## Al₂AsSb (Cm)
PBEsol results
volume per atom: 26.0 Å3/atom

## ReS₃TeW (P2₁/m), sheet, 1 layer
r²SCAN+rVV10 results
energy of cleavage: 0.37 J/m2

## BrClNa₂ (P4/mmm)
PBE0@PBE results
calculated E_gap: 6.60 eV

## ZrMoN2 (P-6)
r²SCAN results
remark: doubtful
density of states N(E) averaged over approximately E_F ± 0.4 eV: 0.188 states/eV per atom

## LuNi₃Sb₃Y₂ (P3m1)
PBE results
remark: doubtful: the gap is so narrow that the bands may be inverted
effective mass of electrons: 0.75 m₀

## (1 1 0) zinc-blende GeSn surface, 4.4 Å film, hydrogen-capped
r²SCAN results
remark: doubtful: it includes the strain energy of another functional's geometry
surface energy referenced to the bulk and molecular H₂: 0.396 J/m2

## Bi₂GaO₆Sc (R3), Pb_Bi center (site 1 of 2), 1 in 8
SCAN results
remark: doubtful: it includes the strain energy of another functional's geometry
substitution energy E_sub: 0.87 eV

## (1 0 1) CoSn₂ surface (I4/mcm), 8.2 Å film
LDA results
remark: doubtful: it includes the strain energy of another functional's geometry
surface energy per unit area: 1.01 J/m2

## Al6Te2SSe3, Sb substituting for Se (site 2 of 2) in a sheet, 1 in 9
PBEsol results
remark: doubtful
electron affinity: 4.98 eV

## 2H-SiC (P63mc), (10-10) surface, 8.0 Å film, hydrogen-capped
PBE results
remark: doubtful: it includes the strain energy of another functional's geometry
surface energy referenced to the bulk and molecular H₂: -0.071 J/m2

## Al₂As₂Ga₂PSb (P2)
GFN1-xTB (tight binding) results
longitudinal wave speed c_L in a polycrystal: 4.768 km s⁻¹
speed of sound (shear waves, polycrystal): 2.469 km s⁻¹
θ_D^el: 287.2 K

## (1 1 0) SeZn surface, 18.3 Å film
HSE06@PBE results
calculated min. direct gap: 2.436 eV
observed: bulk SeZn (F-43m): band gap = 2.6 eV (0 K)

## TiNbO4 (I-4m2), (100) surface, 7.8 Å film
HSEsol results
remark: doubtful: this k-mesh is coarse for a metal
work function Φ: 4.03 eV

## AlCoCu (F4̄3m)
PBEsol results
remark: doubtful
spin polarisation of the electronic states near the Fermi level: -48.89 %

## (1 0 0) As₂BaCu₂ surface (I4/mmm), 4.2 Å film
rev-vdW-DF2 results
work function Φ: 3.33 eV

## AlC₆Hf₄Nb (C2)
optB88-vdW results
density of states N(E) averaged over approximately E_F ± 0.4 eV: 0.169 states/eV per atom

## (0001) hexagonal-diamond Ge surface (P6₃/mmc), 16.5 Å film, hydrogen-capped
HSE03 results
ionization potential: 4.36 eV

## GeN₈Si₅ (Pm), neutral V_N center (site 2 of 8), 28-atom cell
PBE results
mean outward NN displacement Δr around the defect: -0.089 Å
largest displacement of a host atom: 0.218 Å

## Al₃F₁₂Y (Im3̄m)
SevenNet-l3i5 (machine-learned potential) results
speed of sound (shear waves, polycrystal): 4.009 km s⁻¹
θ_D^el: 550.1 K

## LiZn, (111) film, about 14 Å thick, with Pd for the outermost Li
PBEsol results
work function Φ: 4.71 eV

## 2H-Te₂W, sheet, 2 layers
r²SCAN+rVV10 results
electron affinity: 3.71 eV

## (1 1 0) FeMnNiPd surface (P4mm), 3.8 Å film
r²SCAN results
remark: doubtful: it includes the strain energy of another functional's geometry
surface energy per unit area: 1.86 J/m2

## NaSb3F10 (P63), neutral F vacancy (site 2 of 4), 28-atom cell
r²SCAN+D3(BJ)-ATM results
calculated widest DOS gap near the Fermi level E_F: 2.385 eV
calculated energy gap between occupied and unoccupied states: 1.639 eV
observed: undoped NaSb3F10 (P63): optical gap = 5.0 eV (at an unstated temperature)

## (1 0 0) InO₃Sc surface (C2/m), 11.5 Å film
LDA results
remark: doubtful: it includes the strain energy of another functional's geometry
surface energy per unit area: 1.28 J/m2

## FePd (R-3m), (10-10) surface, 4.7 Å film
PBE results
total magnetic moment per atom: 1.68 Bohr magnetons per atom

## GaAlN2 (Pmn21), (100) surface, 6.3 Å film
PBE results
surface energy per unit area: 1.91 J/m2

## Pb₅S₄Te (I4/m)
PBEsol results
volume per atom: 27.2 Å3/atom

## HfSi₄Ta (P2₁/m)
LDA results
density of states N(E) averaged over approximately E_F ± 0.4 eV: 0.396 states/eV per atom

## Ta2VB6 (R-3m)
PET-MAD-S 1.6 (machine-learned potential) results
ΔH_f: -0.73 eV/atom

## Ge2As2Te5 (P-3m1), neutral As vacancy, 36-atom cell, from the pure elements
MACE-MPA-0 (machine-learned potential) results
remark: doubtful: it includes the strain energy of another functional's geometry
ΔE_f: 0.22 eV

## half-Heusler LuPtBi (F-43m), (110) surface, 6.9 Å film
PBE results
remark: doubtful: it includes the strain energy of another functional's geometry
surface energy per unit area: 0.97 J/m2

## Al₂As₃Sc (P6̄m2)
PBE results
density of states N(E) averaged over approximately E_F ± 0.4 eV: 0.271 states/eV per atom